Calculated properties

- CrPSe₃ (space group C2/m, #12): HSE06 hybrid DFT computed band gap 0.97 eV
- Li₂ZrTeO₆ (space group R3, #146): HSE06 hybrid DFT computed band gap 4.90 eV; vs observed: band gap 4.08 eV